Computed values

crystal  space group  theory  remark  cell volume per atom [Å³ per atom]  observed
Bi1 Sb5 Te8  Immm  DFT-PBEsol  -  32.8  -
Ba5 Mg1 Sr4  P4/mmm  DFT-r2SCAN  -  58.1  -
H2 I4 La1 Sc1  C2/m  HSE06+D3  -  27.3  -
RbLiBr2  P4/nmm  PET-OMat-S (machine-learned potential)  -  32.2  RbLiBr2 (Cmcm): volume 31.56 Å³/atom (diffraction)
Fe13 Ge3  Pm-3m  PET-OMat-S (machine-learned potential)  -  11.7  -
Ba2 Sn4 Tl1 Zn3  P-4m2  DFT-PBEsol  -  26.3  -
Hf1 Ru1 Si1  Pnma  PET-OMAD-S (machine-learned potential)  -  15.5  -
Ca1 Cu2 Ge2 Y1  P-3m1  DFT-r2SCAN  -  19.9  -
H1 I2 Sc1  Cmcm  r2SCAN+D3(BJ)  -  23.8  -
Ca1 Nb2 O6  C2/m  DFT-PBEsol  doubtful: the cells may differ in a second way, such as a distortion that only some of them made, so their differences needn't come from the stated change  13.6  Ca1 Nb2 O6 (Pbcn): volume 12.41 Å³/atom (diffraction)
Au1 Cu7 Pt1  Imm2  DFT-PBEsol  -  12.4  -
Bi3 Cs3 Sn1  P1  DFT-r2SCAN  -  48.4  -